Computed values

Co₄Rh (I4/m, tetragonal), -1% biaxial strain in the (001) plane; SevenNet-l3i5 (machine-learned potential); energy relative to the unstrained cell 1.030 meV/atom; mean in-plane stress, positive in tension -1.512 GPa
Ru₃Al (Fm3̄m, cubic), on the lattice of Fe3Al; HSE06; density of states within about 0.2 eV of the Fermi level 0.861 states/eV per atom; mean Fermi velocity 2.247 10⁵ m/s
In₂GaAlP₄ (Pm, monoclinic); HSE06 (remark: without LO-TO splitting); highest zone-center phonon frequency 424 cm-1
Y3As2 (R-3m); PET-OMat-S (machine-learned potential); shear modulus (Hill average) 30.58 GPa; Young's modulus (Hill average) 77.26 GPa; elastic constant C11 107.0 GPa; elastic constant C12 20.15 GPa; elastic constant C13 33.86 GPa; elastic constant C33 99.92 GPa
CaAg2Se2 (I4/mmm), on the lattice of SrAg2Se2; r²SCAN; median energy of the optical transitions 3.851 eV
NbW₄RuC₆ (P6̄m2, hexagonal); r²SCAN; formation energy -0.08 eV/atom
L12 Mn₃Ge (Pm3̄m, cubic); GGA-PBEsol; density of states within about 0.2 eV of the Fermi level 1.125 states/eV per atom; mean Fermi velocity 1.858 10⁵ m/s; spin polarisation near the Fermi level 63.25 %; largest spin moment on one atom 1.687 μB; vs lab value: ordered moment = 0.87 μB (powder, for Mn, saturation magnetisation per Mn)
Rb₂CaThO₄ (P2/m, monoclinic), +3.6% biaxial strain in the (010) plane, other dimensions held; HSE06; computed smallest direct gap 4.315 eV
Pt₃Zn (P4/mmm, tetragonal); GGA-PBEsol; resistivity from phonons at 300 K (in the basal plane) 8.888 μΩ cm; resistivity from phonons at 300 K (along c) 18.71 μΩ cm; electron-phonon coupling constant λ 0.400; electrons' mean free path at 300 K 8.463 nm
La₃Au₃Bi₂SbH₃ (R3, rhombohedral); r²SCAN; mean electron effective mass 0.66 m_e
orthorhombic GeS (Pnma), -1.6% uniaxial strain along [001]; LDA (remark: doubtful: it relaxed to a cell whose proportions differ from the given one's by over 8%); volume 19.0 Å³/atom; vs lab value: unstrained GeS (Pnma): volume = 20.48 Å³/atom (diffraction)
PtZn₃ (P4/mmm, tetragonal); HSE06; density of states within about 0.2 eV of the Fermi level 0.223 states/eV per atom; mean Fermi velocity 11.40 10⁵ m/s
B1 cadmium(II) selenide, -1% biaxial strain in the (001) plane; r²SCAN; volume 22.7 Å³/atom; vs lab value: unstrained CdSe (P63mc): volume = 28.05 Å³/atom (diffraction)
Al₄RhNi (I422, tetragonal); GGA-PBEsol; density of states within about 0.2 eV of the Fermi level 0.425 states/eV per atom; shear modulus (Hill average) 41.48 GPa; Young's modulus (Hill average) 110.6 GPa; elastic constant C11 158.9 GPa; elastic constant C12 137.5 GPa; elastic constant C13 52.47 GPa
RhZnAl₄ (I4₁/amd, tetragonal); BEEF-vdW; volume 17.5 Å³/atom
SrPdAgGe₂ (F222, orthorhombic); HSE06; density of states within about 0.4 eV of the Fermi level 0.355 states/eV per atom